[DFT-PBE] KAsSe2 (space group Cc): lattice constant a = 7.917 Å, lattice constant b = 11.254 Å, lattice constant c = 12.884 Å, cell angle β = 107.25 degrees
[DFT-PBE] Heusler Rh2CuSn: lattice constant a = 6.215 Å; vs expt.: a = 6.146 Å (L21 Heusler, powder, 298 K)
[RPBE] monoclinic As2Te3 (remark: it relaxed far from the starting structure): lattice constant a = 19.837 Å, lattice constant b = 4.086 Å, lattice constant c = 10.540 Å, cell angle β = 94.83 degrees; vs expt.: a = 14.337, b = 4.015, c = 9.887 Å (powder diffraction, on the paper's own axes)
[DFT-PBE] orthorhombic SiS2 (space group Ibam): lattice constant a = 6.360 Å, lattice constant b = 11.142 Å, lattice constant c = 5.591 Å; vs expt.: a = 5.564 Å (structure determination, on the paper's own axes)
[r²SCAN0] ilmenite NiTiO3 (space group R-3): lattice constant a = 5.005 Å, lattice constant c = 13.726 Å; vs expt.: a = 5.031, c = 13.788 Å (ilmenite, 298 K)
[MS2] PbFe12O19 (space group P63/mmc): lattice constant a = 5.629 Å, lattice constant c = 21.415 Å; vs expt.: a = 5.889, c = 23.11 Å (magnetoplumbite)
[B3LYP] HoN (space group Fm-3m): lattice constant a = 4.895 Å; vs expt.: a = 4.875 Å (NaCl type)
[DFT-PBE] AlB2-type ScB2: lattice constant a = 3.143 Å, lattice constant c = 3.523 Å; vs expt.: a = 3.15, c = 3.52 Å (diffraction)
[DFT-PBE] Bi3(TeO6)(BO3) (space group P63): lattice constant a = 8.970 Å, lattice constant c = 5.879 Å; vs expt.: a = 8.751, c = 5.898 Å (293 K, diffraction)
[BEEF-vdW] BiSeI (space group Pnma): lattice constant a = 9.168 Å, lattice constant b = 4.318 Å, lattice constant c = 11.504 Å; vs expt.: a = 8.707, b = 4.22, c = 10.584 Å (on the paper's own axes)
[HSE06+D3] ReCl3 (space group R-3m): lattice constant a = 10.146 Å, lattice constant c = 19.929 Å; vs expt.: a = 10.33, c = 20.36 Å (single crystal, high-temperature form, hexagonal axes, X-ray diffraction)
[optB88-vdW] phenakite (Be2SiO4): lattice constant a = 12.539 Å, lattice constant c = 8.299 Å; vs expt.: a = 12.472, c = 8.252 Å (phenacite, 298 K, X-ray diffraction)
[vdW-DF-cx] wurtzite AlN (space group P63mc): lattice constant a = 3.120 Å, lattice constant c = 4.998 Å; vs expt.: a = 3.111, c = 4.974 Å (hexagonal, ceramic, after sintering at 4.95 GPa and 1700 C, X-ray diffraction)
[DFT (LDA)] AuCu3-type LaPd3: lattice constant a = 4.110 Å; vs expt.: a = 4.226 Å (295 K)
[DFT-r2SCAN] C14 HfAl2: lattice constant a = 5.226 Å, lattice constant c = 8.641 Å; vs expt.: a = 5.244 Å (MgZn2 type (C14))
[DFT-r2SCAN] rock-salt AgBr (space group Fm-3m): lattice constant a = 5.785 Å; vs expt.: a = 5.775 Å
[r²SCAN+rVV10] K2AgVS4 (space group Fddd): lattice constant a = 5.765 Å, lattice constant b = 12.811 Å, lattice constant c = 21.943 Å; vs expt.: a = 5.807, b = 12.939, c = 22.296 Å (diffraction, on the paper's own axes)
[OFR2] rock-salt NaBr (space group Fm-3m): lattice constant a = 5.864 Å; vs expt.: a = 5.973 Å (299 K, X-ray diffraction)
[revPBE] BaAl4Se7 (space group Pc): lattice constant a = 7.813 Å, lattice constant b = 6.739 Å, lattice constant c = 15.230 Å, cell angle β = 120.74 degrees
[B3LYP] MgGa2S4 (space group C2/c): lattice constant a = 13.124 Å, lattice constant b = 22.979 Å, lattice constant c = 6.508 Å, cell angle β = 108.20 degrees
[AM05] 2H-MoSe2 (remark: it relaxed far from the starting structure): lattice constant a = 3.265 Å, lattice constant c = 23.631 Å; vs expt.: a = 3.287, c = 12.929 Å (drysdallite)
[DFT-PBEsol] tetragonal Cd3P2: lattice constant a = 8.699 Å, lattice constant c = 12.216 Å; vs expt.: a = 8.763, c = 12.3 Å
[vdW-DF3-opt2] Cd4P2I3 (space group Pbca): lattice constant a = 12.611 Å, lattice constant b = 12.956 Å, lattice constant c = 12.708 Å; vs expt.: a = 12.654, b = 12.89, c = 12.725 Å (diffraction, on the paper's own axes)
[revPBE] Bi6Cu3S10I (space group Pnma): lattice constant a = 18.015 Å, lattice constant b = 4.069 Å, lattice constant c = 27.975 Å; vs expt.: a = 17.476, b = 4.008, c = 27.391 Å (296 K, diffraction, on the paper's own axes)